Computed values

Within MACE-MPA-0 (machine-learned potential), a neutral H_i center in Ti2Fe3Sb2 in R3m, no. 160 (28 atoms per supercell, pure elements as reference) is found to have an energy of formation of 0.03 eV.

Within PBEsol, CoPt3 in R-3m, no. 166 is found to have a calculated E_g of 0.00 eV.

Within PBEsol, the SrIrGaO6 (11-20) surface in P312, no. 149 (slab thickness = 5.1 Å) is found to have an ionization potential (IP) of 6.10 eV.

TiPd in P4/mmm was studied in PBEsol+DMFT, where its maximum dynamically screened moment of a d shell in the paramagnetic state equals 0.333 Bohr magnetons, its largest instantaneous d-shell moment m_inst equals 1.682 Bohr magnetons and its mass enhancement factor equals 1.313.

A Te_Br center (next to 2 Bi) in caesium bismuth bromide (Cs3Bi2Br9) in P-3m1, no. 164 (1 in every 18 substituted) was studied in N12, where its total magnetic moment per cell equals 1.001 Bohr magnetons and its maximum spin magnetic moment on a single atom equals 0.404 Bohr magnetons.

Within PBEsol, D019 WCo3 in P63/mmc is found to have an a-axis lattice constant of 5.046 Å and a lattice constant c of 4.045 Å. Measurements on it find a = 5.13 Å (hP8).

Within r2SCAN, YGa6 in P4/nbm, no. 125 is found to have a volume per atom of 18.8 Å³/atom. As measured, YGa6 (P4/nbm) has a volume of 19.07 Å³/atom (diffraction).

Within r2SCAN, Ir2Co2PtAl5 in P-1, no. 2 is found to have a density of states within about 0.4 eV of the Fermi energy of 0.352 states/eV per atom.

Within r2SCAN, GaAl3P4 in Pmm2 (under -0.75% of biaxial strain in the (100) plane ({110} on the underlying cubic axes)) is found to have a median optical transition energy E_med of 5.159 eV.

the TiVSn (001) surface in I4/mmm, no. 139 (slab thickness = 7.1 Å) was studied in HSE12s, where its vacuum work function equals 4.32 eV.

ZrTiGeSi3 in C2221 was studied in LDA, where its density of states within about 0.4 eV of the Fermi energy equals 0.389 states/eV per atom.

InAl4PSb4 in I-4 was studied in MGGAC, where its average electron effective mass equals 0.33 m₀.

Co4Ni3 in P63/m, no. 176 was studied in MEAM (force field), where its lowest q = 0 optical phonon frequency ν_opt (minus sign if imaginary) equals 157.6 cm-1.

A neutral Va_Ca center in CaCuO2 in Cmcm, no. 63 (32 atoms/cell) was studied in r2SCAN, where its density of states within about 0.4 eV of the Fermi energy equals 0.173 states/eV per atom.

Within GFN1-xTB (tight binding), a neutral Ge vacancy (site 2 of 2) in SnSi3C2Ge2 in P3m1 (32-atom cell) is found to have a density of states within about 0.4 eV of the Fermi energy of 0.204 states/eV per atom.

A neutral H_i center in Zn2CdTe3 in Cmc21, no. 36 (36 atoms per supercell, pure elements as reference) was studied in PBEsol (remark: doubtful), where its energy of formation equals 1.78 eV.

the TiTaNiAu (110) surface in P4mm, no. 99 (slab thickness = 6.7 Å) was studied in HSE06 (remark: doubtful: it includes the strain energy of another functional's geometry), where its surface formation energy equals 2.16 J m⁻².

Within WC, a W_Ta center in γ′-TaCo3 (25% W doping) is found to have a density of states within about 0.4 eV of the Fermi energy of 0.973 states/eV per atom.

Within PBEsol, HgZn4SSe4 in F222, no. 22 is found to have a median optical transition energy E_med of 4.733 eV.

Within PBEsol+DMFT, a Hf_Ni center in nickel tantalate (NiTa2O6) in P42/mnm, no. 136 (1 in every 4 substituted) is found to have a maximum dynamically screened moment of a d shell in the paramagnetic state of 1.884 Bohr magnetons and a largest instantaneous d-shell moment m_inst of 1.925 Bohr magnetons.

Mg2CdZn2Se5 in Imm2, no. 44 was studied in r2SCAN+D3(BJ), where its average electron effective mass equals 0.16 m₀.

Ag3BrI2 in Cm, no. 8 was studied in DD-r2SCANH, where its calculated widest band gap in the vicinity of the Fermi level equals 3.200 eV and its calculated HOMO-LUMO energy gap ΔE_HL equals 3.200 eV.

the Nb5Te4 (101) surface in I4/m, no. 87 (slab thickness = 13.7 Å) was studied in HSE06, where its density of states within about 0.2 eV of the Fermi energy equals 0.386 states/eV per atom.

Within HSE06, CaYPt2 in P4/mmm is found to have a density of states within about 0.2 eV of the Fermi energy of 0.364 states/eV per atom and an average electron speed at the Fermi level of 8.660 10⁵ m/s.